First-principles data

Task: estimate the r2SCAN result for the In_Zn defect (site 1 of 3) in orthorhombic Zn2HgO3 in Fdd2 (1 in every 8 substituted).
Answer: lattice parameter a 6.848 Å, unit cell dimension b 20.60 Å, cell length c 9.420 Å, doped-site bond distance d_avg, averaged over the 4 nearest neighbours 2.090 Å and relative variation of the volume per atom 3.059 %

Task: estimate the r2SCAN result for F substituting for O in Ti4Ni2O in Fd-3m (1 in 4).
Answer: lattice parameter a 11.32 Å, doped-site bond distance d_avg, averaged over the 6 nearest neighbours 2.191 Å and relative variation of the volume per atom 1.123 %

Q: What does r2SCAN give for tetragonal CuPt4CoW2 in P4/mmm?
A: The lattice parameter a is 3.841 Å and the cell length c is 7.822 Å.

Task: estimate the r2SCAN result for RbZn2BO3Cl2 in R32.
Answer: lattice parameter a 4.972 Å and cell length c 27.38 Å
Measurements on it find a = 4.961, c = 27.221 Å (single crystal, 293 K, single-crystal X-ray diffraction).

Q: What does r2SCAN give for the Nb_Hf defect in rhombohedral AlTi5HfC3 in R3m (1 in every 4 substituted)?
A: The lattice parameter a is 3.060 Å, the cell length c is 50.40 Å, the doped-site bond distance d_avg, averaged over the 12 nearest neighbours is 3.085 Å and the relative variation of the volume per atom is -0.723 %.

Task: estimate the r2SCAN result for the W_Si defect in hexagonal barium disilicide in P6/mmm (1 in every 24 substituted).
Answer: lattice parameter a 4.134 Å, cell length c 5.158 Å, doped-site bond distance d_avg, averaged over the 3 nearest neighbours 2.386 Å and relative variation of the volume per atom 1.869 %

Q: What does r2SCAN give for durangite (AlNaAsO4F)?
A: The lattice parameter a is 6.568 Å, the unit cell dimension b is 8.505 Å and the cell length c is 7.001 Å.

Task: estimate the r2SCAN result for Rb substituting for Na (site 1 of 2) in Na3Mg2BiO6 in C2/m (1 in 12).
Answer: lattice parameter a 5.467 Å, unit cell dimension b 9.429 Å, cell length c 5.811 Å, doped-site bond distance d_avg, averaged over the 6 nearest neighbours 2.580 Å and relative variation of the volume per atom 3.243 %

Task: estimate the r2SCAN result for rhombohedral PdPt2RuLa6 in R3.
Answer: lattice parameter a 7.252 Å and cell length c 20.22 Å

Q: What does r2SCAN give for the B_C defect in orthorhombic diniobium carbide in Pnma (1 in every 8 substituted)?
A: The lattice parameter a is 10.97 Å, the unit cell dimension b is 3.113 Å, the cell length c is 4.985 Å, the doped-site bond distance d_avg, averaged over the 6 nearest neighbours is 2.233 Å and the relative variation of the volume per atom is 0.763 %.

Q: What does PBEsol give for the Pb_Ga defect (next to 6 Ga and 6 V) in trigonal Ga2MnV3C2 in P3m1 (doped with 25% lead)?
A: The lattice parameter a is 2.961 Å and the doped-site bond distance d_avg, averaged over the 12 nearest neighbours is 2.935 Å.

Task: estimate the r2SCAN result for tetragonal Al3Pt2Rh in P4/mmm.
Answer: lattice parameter a 2.926 Å, cell length c 9.828 Å, density 11.33 g/cm3, mean NN distance 2.624 Å and shortest interatomic distance 2.582 Å

Task: estimate the r2SCAN result for hexagonal InZrSc in P63/mmc.
Answer: lattice parameter a 5.036 Å and cell length c 6.159 Å

Q: What does r2SCAN give for Zr substituting for Hf (site 1 of 2) in Hf3FePt12 in P4/mmm (1 in 6)?
A: The lattice parameter a is 3.985 Å, the cell length c is 15.89 Å, the doped-site bond distance d_avg, averaged over the 12 nearest neighbours is 2.830 Å and the relative variation of the volume per atom is 0.146 %.

Task: estimate the r2SCAN result for hexagonal V4GeSiN2 in P-6m2.
Answer: lattice parameter a 2.954 Å and cell length c 11.97 Å

Q: What does r2SCAN give for monoclinic PtCaSi in P21/c?
A: The lattice parameter a is 5.941 Å, the unit cell dimension b is 5.883 Å, the cell length c is 7.707 Å, the density is 7.325 g/cm3, the mean NN distance is 2.553 Å and the lattice angle β of the conventional cell is 117.6 °.
As measured, it has a = 5.889 Å (polycrystal, Rietveld refinement, on the paper's own axes).

Q: What does r2SCAN give for the P_N defect in hexagonal MoTa5N6 in P-6 (doped with 5.56% phosphorus)?
A: The lattice parameter a is 5.257 Å, the cell length c is 5.836 Å, the doped-site bond distance d_avg, averaged over the 5 nearest neighbours is 2.338 Å and the relative variation of the volume per atom is 2.983 %.

Q: What does r2SCAN give for the P_C defect (site 4 of 6) in orthorhombic MoW3Nb2C6 in Pmm2 (doped with 8.33% phosphorus)?
A: The lattice parameter a is 2.875 Å, the unit cell dimension b is 2.987 Å, the cell length c is 15.58 Å, the doped-site bond distance d_avg, averaged over the 6 nearest neighbours is 2.352 Å and the relative variation of the volume per atom is 3.498 %.

Q: What does r2SCAN give for TiTaMo4 in Cmmm?
A: The lattice parameter a is 4.469 Å, the unit cell dimension b is 9.612 Å, the cell length c is 4.467 Å, the density is 10.60 g/cm3, the mean NN distance is 2.715 Å and the shortest interatomic distance is 2.681 Å.

Q: What does r2SCAN give for CrRh8 in I4/mmm?
A: The lattice parameter a is 8.028 Å, the cell length c is 3.770 Å, the density is 11.96 g/cm3, the mean NN distance is 2.615 Å and the average distance from Rh to its 12 nearest neighbors is 2.678 Å.

Task: estimate the r2SCAN result for rhombohedral Al9CaSr4 in R-3m.
Answer: lattice parameter a 5.819 Å and cell length c 35.58 Å

Q: What does r2SCAN give for Ga3AlAsSb3 in P1?
A: The lattice parameter a is 4.266 Å, the unit cell dimension b is 7.381 Å and the cell length c is 7.392 Å.

Q: What does PBEsol give for Mn substituting for Fe in Y2Fe2CSn2 in C2/m (1 in 8)?
A: The lattice parameter a is 11.06 Å, the unit cell dimension b is 4.063 Å, the cell length c is 7.088 Å, the mean nearest-neighbor distance dNN of the dopant site is 1.762 Å and the relative variation of the volume per atom is 0.249 %.

Task: estimate the r2SCAN result for the Sb_Sn defect (8-fold site) in monoclinic BiSn3Cu4Ni6 in Cm (1 in every 9 substituted) (remark: doubtful: the cells may differ in a second way, such as a distortion that only some of them made, so their differences needn't come from the stated change).
Answer: lattice parameter a 8.425 Å, unit cell dimension b 3.883 Å, cell length c 12.90 Å, doped-site bond distance d_avg, averaged over the 8 nearest neighbours 2.549 Å and relative variation of the volume per atom 1.342 %